Calculated properties

compound  space group  functional  remark  result  expt.
Hf2Zr3Cu  P4/mmm  PBEsol  without LO-TO splitting  top zone-centre optical mode 180 cm⁻¹  -
PtAs2  Pa-3  MS2  doubtful: it includes the strain energy of another functional's geometry  formation enthalpy -0.57 eV atom⁻¹  formation enthalpy = -175.7 kJ/mol (powder, 298 K, torsion effusion decomposition pressures)